compound & symmetry & theory & volume [Å³/atom] & experiment \\
\hline
L11 PdAg & R$\bar{3}$m & DFT (r2SCAN) & 16.0 & - \\
NaTiON & Pmmn & DFT (r2SCAN) & 12.8 & - \\
He$_{2}$MgNiF$_{6}$ & R$\bar{3}$ & r2SCAN+U & 10.6 & - \\
TlZrS$_{2}$ & R$\bar{3}$m & DFT (r2SCAN) & 26.2 & - \\
CsSn$_{2}$Br$_{5}$ & Ima2 & r2SCAN+rVV10 & 34.0 & CsSn2Br5 (I4/mcm): volume = 34.36 Å³/atom (diffraction) \\
MgPd$_{2}$Ag & P4/mmm & DFT (r2SCAN) & 15.8 & - \\
BaCO3 & Pmmn & DFT (r2SCAN) & 13.3 & BaCO3 (Pnma): volume = 15.22 Å³/atom (diffraction) \\
Ca$_{3}$Y$_{5}$Cu$_{2}$Zn$_{2}$ & Pm & DFT (r2SCAN) & 26.5 & - \\
TiAl3-type TaGa$_{3}$ & - & DFT (PBE) & 16.1 & volume = 16.05 Å³/atom (diffraction) \\
KBO2 & R-3m & hybrid DFT (HSE06) & 19.5 & KBO2 (R-3c): volume = 14.37 Å³/atom (diffraction) \\
CaSn(BO$_{3}$)$_{2}$ & R$\bar{3}$ & DFT (r2SCAN) & 11.0 & volume = 10.96 Å³/atom (diffraction) \\
RbAgBi$_{3}$ & I4mm & DFT (r2SCAN) & 34.3 & - \\
NaGa2 & P4/nmm & DFT (PBE) & 22.1 & - \\
NbBeB & I41md & DFT (r2SCAN) & 10.1 & - \\
ordered In$_{0.75}$Ga$_{0.25}$N & Cm & DFT (r2SCAN) & 14.5 & - \\
Zr$_{3}$Fe$_{8}$Cd & R3m & DFT (r2SCAN) & 14.7 & - \\
AgIn & R$\bar{3}$m & DFT (r2SCAN) & 20.7 & - \\
BP & R3m & PBE0 & 11.6 & BP (F-43m): volume = 11.68 Å³/atom (diffraction) \\
CsI & Fm-3m & DFT (r2SCAN) & 59.0 & CsI (Pm-3m): volume = 47.62 Å³/atom (diffraction) \\
Li$_{2}$PtSn & F$\bar{4}$3m & DFT (PBE) & 16.1 & - \\
CuHgSI & Pna21 & r2SCAN+rVV10 & 25.8 & volume = 26.11 Å³/atom (diffraction) \\
Tl2ReNCl4 & P4mm & DFT (r2SCAN) & 27.4 & - \\
Tl3AsS3 & R3m & r2SCAN+rVV10 & 26.4 & volume = 26.41 Å³/atom (diffraction) \\
CsY$_{3}$Zn$_{4}$Se$_{2}$ & R$\bar{3}$m & DFT (r2SCAN) & 25.4 & - \\